DFT results

PBE gives Mn3Co2Ni (P4/mmm) a net magnetic moment of 2.15 μB per atom. PBE+D3(BJ) predicts that Ruddlesden–Popper Sr3Co2O5Cl2 (uniaxial strain ∥ [110]: -0.75%) (remark: doubtful) has a net magnetic moment of 0.25 μB per atom. PBEsol gives C14 ScFe2 (under biaxial strain of -2% in the (10-10) plane) a net magnetic moment of 0.74 μB per atom. When unstrained ScFe2 (P63/mmc) is measured, the net moment is 0.967 μB/atom (at 4.2 K, by magnetometry). LDA predicts that PdCrO2 (C2/m) (uniaxial strain ∥ [010]: -1.5%) has a net magnetic moment of 0.00 μB per atom. PBE predicts that MgMnO2 (Cm) has a net magnetic moment of 0.00 μB per atom. LDA+U predicts that TlNaNiF4 (I4mm) has a net magnetic moment of 0.29 μB per atom. PBE predicts that FePtNi2 (Pmm2) (under biaxial strain of -4.5% in the (001) plane) has a net magnetic moment of 1.15 μB per atom. PBE predicts that RuCoNi (P21/m) (under biaxial strain of +1.5% in the (100) plane) has a net magnetic moment of 0.53 μB per atom. r²SCAN gives ordered CoNiSi0.5Ge0.5 (Pm) a net magnetic moment of 0.38 μB per atom. LDA gives 1T-chromium ditelluride a net magnetic moment of 0.78 μB per atom. In experiments on it, the saturation moment per atom is 0.5667 μB. LDA predicts that CuFeSeTe (Pmm2) (constrained to the MnFeSeTe lattice) has a net magnetic moment of 0.62 μB per atom. PBE predicts that Sc3CoB4 (Immm) has a net magnetic moment of 0.00 μB per atom.